ScGa₃Al₂ (P3̄m1, trigonal)
functional: r²SCAN
ΔEf: -0.32 eV per atom

ZrICl (C2/m, monoclinic)
functional: r²SCAN+rVV10
total magnetic moment per atom: 0.00 μB/atom

BaHgSbF (P4/nmm, tetragonal)
functional: r²SCAN with spin-orbit coupling
E_inv (r2SCAN, negative for inverted bands): 0.31 eV

RbAgHgS₂ (Cmme, orthorhombic)
functional: r²SCAN+rVV10
atomic volume: 26.3 Å^3/atom

1T-TaS2 (P-3m1)
functional: vdW-DF3-opt2
ΔEf: -1.12 eV per atom
experimental value: TaS2 (hexagonal): formation enthalpy = -354 kJ/mol, or -1.223 eV/atom (298 K)

Mg₅SiSb₂ (R3̄m, rhombohedral)
functional: r²SCAN+rVV10, averaged at 300 K
⟨mh*⟩: 0.32 mₑ

Li2Sn5 (P4/mbm)
functional: r²SCAN
atomic volume: 23.5 Å^3/atom
experimental value: volume = 23.56 Å³/atom (diffraction)

Fe₃Rh₂Sn (P3̄m1, trigonal)
functional: r²SCAN+rVV10
total magnetic moment per atom: 1.70 μB/atom

KTaWN₄ (I4̄, tetragonal), temperature: 300, bands: hse06, carriers: holes, doping: 19
functional: perturbation theory (r²SCAN)
AMSET input high-frequency relative permittivity: 5.8

YSCl (Pmmn, orthorhombic)
functional: r²SCAN+rVV10
lowest exciton binding energy including phonon screening: 0.1476 eV
radius aX of the lowest-lying exciton (lattice polarisation included): 6.7 Å
relative decrease in lowest-exciton binding energy from ionic screening: 47 %
energy below which phonons contribute 90% of the ionic screening: 46 meV

Zn2(NH2)F3 (Pc)
functional: DD-r²SCANH with spin-orbit coupling
excess of the smallest direct bandgap over the fundamental bandgap at the DD-r2SCANH level: 0.05 eV

Ru₃P₂ (P3̄m1, trigonal)
functional: r²SCAN
total magnetic moment per atom: 0.00 μB/atom

AlSbI6 (R-3)
functional: r²SCAN+rVV10
electric field gradient Vzz at the I site: 49.90 10²¹ V/m²
I quadrupolar asymmetry parameter ηQ: 0.74
highest pure quadrupole resonance frequency of iodine-127: 229.3 MHz

Sc₃Ti₂N₅ (I4/mmm, tetragonal), anion: N
functional: r²SCAN
ΔE_hydrolysis (to NH₃): -1.50 eV per H₂O

LiCu2Al (Fm-3m)
functional: r²SCAN
300 K resistivity of 8-nm-wide square nanowires calculated with the r²SCAN functional: 12.4 μΩ cm

Y₂MgSi₂ (P4/mbm, tetragonal)
functional: r²SCAN
ΔEf: -0.79 eV per atom